DFT results

We ran vdW-DF-cx on rhombohedral PbZnSSe [R3m] and found that its average volume per atom is 22 Å3/atom.
When monoclinic TiZrMoSi₆ [P2] is calculated with PET-MAD-S 1.6 (machine-learned potential), the average volume per atom is 14 Å3/atom.
We ran DFT-PBEsol on IrCo2Pt [I-4m2] (+0.5% biaxial strain in the (100) plane) and found that its average volume per atom is 13 Å3/atom.
We ran DFT-PBEsol on ZrAg5 [F-43m] and found that its ρ_calc is 9.772 g/cm³, its average distance from each atom to its closest neighbor is 2.816 Å, its lattice parameter a is 7.540 Å and its average Ag-site bond length (first coordination sphere) is 2.864 Å.
When orthorhombic Si₂CN₄ [Aea2] (+2.4% biaxial strain parallel to (001)) is calculated with PBE0@PBE, the computed E_g is 6.4 eV.
In experiments on unstrained HfO2 (P21/c), the highest zone-centre phonon is 773 cm⁻¹ (Raman scattering). When tetragonal HfO₂ (hafnium(IV) oxide) [P4₂/nmc] (ε_biax = +1.5% in the (001) plane, all other strains zero) is calculated with DFT-PBE (remark: without LO-TO splitting), the maximum zone-center phonon frequency (no LO-TO splitting) is 625 cm^-1.
When cubic Sr₂HfFeO₆ [Fm3̄m] (+1.6% biaxial strain parallel to (001)) is calculated with DFT-PBEsol (remark: doubtful), the average volume per atom is 12 Å3/atom.
When orthorhombic Ni₂CuSn [Pmm2] is calculated with MACE-MPA-0 (machine-learned potential), the lowest ω_opt(Γ) (< 0 if imaginary) is 90.73 cm^-1.
We ran BLYP+D3 on trigonal ordered In₀.₅Ga₀.₅Sb [P3m1] and found that its lowest ω_opt(Γ) (< 0 if imaginary) is 34.34 cm^-1.
When TiSiC2 [R3m] is calculated with DFT-PBE, the c13 is 93.57 GPa, the c33 is 359.5 GPa, the c44 is 29.81 GPa, the Poisson's ratio (Voigt–Reuss–Hill average) is 0.329, the longitudinal acoustic velocity (polycrystalline average) is 8.799 km s⁻¹ and the transverse sound velocity v_t of the polycrystalline aggregate is 4.438 km s⁻¹.
We ran PBEsol0 on HgTiO2Cl2 [Pmm2] and found that its computed E_g is 3.8 eV.
We ran DFT-PBEsol on Cd3InAlO6 [R3m] (at 10 GPa) (remark: doubtful: the gap is so narrow that the bands may be crossed or inverted) and found that its computed E_g is 0.1 eV.
We ran PET-OMat-S (machine-learned potential) on Cd2Zn2S3Se [P3m1] (remark: without LO-TO splitting) and found that its maximum zone-center phonon frequency (no LO-TO splitting) is 313 cm^-1.
When CsAgF3 [I4/mcm] (+2.4% biaxial strain in the (001) plane, other dimensions held) is calculated with DFT-r2SCAN, the average distance from each atom to its closest neighbor is 2.322 Å, the distance from cesium to the closest atom in its first coordination shell is 3.171 Å and the maximum distance from Cs to its first-shell neighbors is 3.243 Å.
When a freestanding sheet of Sb₄Ga₂Se₆Te₃ (+2% equibiaxial in-plane strain) is calculated with DFT-PBE, the energy relative to the unstrained structure is 2.294 meV/atom and the average in-plane stress (tensile positive) is 0.710 N/m.
When a sheet of TaMoS4 is calculated with DFT-PBEsol, the E_vac − E_F is 6.0 eV.
As measured, TaCo3 (Pm-3m) has a volume of 12.36 Å³/atom (diffraction). When L12 TaCo₃ [Pm3̄m] is calculated with PET-MAD-S 1.6 (machine-learned potential), the average volume per atom is 12 Å3/atom.
Experiment gives NiTiO3 (R-3) an ordered moment of 2.2 μB (trigonal, for Ni, 4.2 K). We ran PBE+U on ilmenite nickel titanium trioxide and found that its maximum site-projected spin moment is 1.780 Bohr magnetons.
When rhombohedral ordered PbZr₀.₅Ti₀.₅O₃ [R3m] is calculated with AM05, the relative energy E_rel (reference: I4mm structure) is -0.64 meV/atom.
We ran PET-MAD-S 1.6 (machine-learned potential) on hexagonal lanthanum tribromide and found that its lowest ω_opt(Γ) (< 0 if imaginary) is 74.52 cm^-1.
As measured, PdMn (P4/mmm) has an ordered moment of 4.4 μB (for Mn, neutron diffraction). When B2 PdMn [Pm3̄m] is calculated with revPBE (remark: not the ground state), the N(E) within ~0.2 eV of E_F is 0.514 states/eV per atom, the average v_F is 6.490 10⁵ m/s, the degree of spin polarisation around E_F is -39.39 % and the maximum site-projected spin moment is 4.120 Bohr magnetons.
When orthorhombic SbCoO₃ [Pnma] is calculated with PBE+U, the total magnetic moment per atom is 0.0 μB/atom.
Experimentally, CuBiS2 (Pnma) has a volume of 21.85 Å³/atom (diffraction). When CuBiS2 [Amm2] is calculated with DFT-PBEsol, the average volume per atom is 20 Å3/atom.
When tetragonal ordered Ga₀.₅Al₀.₅P [P4̄m2] is calculated with DFT (LDA) (remark: doubtful), the effective mass of electrons is 0.43 mₑ.
We ran DFT-PBE on tetragonal CdHfO₂Se [P4/mmm] (remark: doubtful: it includes the strain energy of another functional's geometry) and found that its heat of formation is -1.8 eV atom⁻¹.
We ran PBE+U on orthorhombic Na₂LuCoF₇ [Imma] and found that its heat of formation is -3.4 eV atom⁻¹.
Measurements on unstrained SiC (2H, P63mc) find a band gap of 3.2 eV. We ran GW (G0W0@PBE) on 2H-SiC [P63mc] (-1.2% biaxial strain in the (10-10) plane) and found that its computed E_g is 3.1 eV.
We ran rev-vdW-DF2 on hexagonal BiBr₃ (bismuth(III) bromide) [P6₃22] (-4.5% biaxial strain parallel to (0001)) and found that its computed E_g is 1.9 eV.
Experiment gives ZnGeN2 (Pna21) a highest zone-centre phonon of 785.9 cm⁻¹ (single crystal, polarized micro-Raman). When rhombohedral ZnGeN₂ (zinc germanium dinitride) [R3m] is calculated with PET-OMat-S (machine-learned potential) (remark: without LO-TO splitting), the maximum zone-center phonon frequency (no LO-TO splitting) is 732 cm^-1.
When cubic Li₂InMg [Fm3̄m] (2 GPa) is calculated with PET-OMat-S (machine-learned potential), the incompressibility is 38 GPa.
We ran GFN1-xTB (tight binding) on WZ gallium monoarsenide (ε_biax = +1.5% in the (0001) plane, all other strains zero) and found that its energy relative to the unstrained structure is 4.461 meV/atom and its average in-plane stress (tensile positive) is 1.928 GPa.
When cubic caesium tin bromide [Pm3̄m] (-0.5% biaxial strain parallel to (110)) is calculated with DFT-PBEsol, the energy relative to the unstrained structure is 0.264 meV/atom and the average in-plane stress (tensile positive) is -0.184 GPa.